Simulation summary

According to r2SCAN, NiAl (nickel monoaluminide) in R3̄m (remark: doubtful: it includes the strain energy of another functional's geometry) has a formation energy from the elements of -0.40 eV/atom. When NiAl (Pm-3m) is measured, the formation enthalpy is -28.1 kcal/mol (298 K).

According to PBE, GeSi₃O₈ in C2 has a formation energy from the elements of -2.36 eV/atom.

According to PBE, Al₂AsSb in R3m has a formation energy from the elements of -0.31 eV/atom.

According to PBEsol, ZrSiO₄ (zirconium silicate) in P4/nbm has a formation energy from the elements of -3.14 eV/atom. As measured, ZrSiO4 (zircon, I41/amd) has a formation enthalpy of -2034.2 kJ/mol (298.15 K).

At the r2SCAN level, ZrSi2C3 in P3m1 shows a formation energy from the elements of -0.15 eV/atom.

According to MS2, Cd₆MgSeTe₆ in Cm (remark: doubtful: it includes the strain energy of another functional's geometry) has a formation energy from the elements of -0.50 eV/atom.

At the PBEsol level, Ga₅PAs₄ in I4̄m2 shows a formation energy from the elements of -0.33 eV/atom.

At the PET-OMat-S (machine-learned potential) level, Al₂AsP in P3m1 shows a formation energy from the elements of -0.54 eV/atom.

At the PBE level, SiZr₂TiO₈ in Pmm2 (remark: doubtful: it includes the strain energy of another functional's geometry) shows a formation energy from the elements of -2.81 eV/atom.

According to vdW-DF-cx, ZrSi (zirconium monosilicide) in F4̄3m has a formation energy from the elements of 0.48 eV/atom. Experimentally, ZrSi (phase not stated) has a formation enthalpy of -154.81 kJ/mol (298 K).

At the PET-OMat-S (machine-learned potential) level, PtCu₃ in P4/mmm shows a formation energy from the elements of -0.09 eV/atom. Experimentally, PtCu3 (Pm-3m) has a formation enthalpy of -43.2 kJ/mol, or -0.112 eV per atom.

According to PBE+D3(BJ), TiSn₃S₈ in Pm has a formation energy from the elements of -0.70 eV/atom.

At the PBEsol level, an atomically thin sheet of Hf₃NbSe₈ shows a formation energy from the elements of -1.16 eV/atom.

At the PBE level, V₇Ir₃Pt₁₈ in P3̄m1 shows a formation energy from the elements of -0.43 eV/atom.

According to PET-OMat-S (machine-learned potential), an atomically thin sheet of TaRhTe₄ has a formation energy from the elements of -0.42 eV/atom.

According to PBEsol, RhCuAl2 in Fm-3m has a formation energy from the elements of -0.63 eV/atom.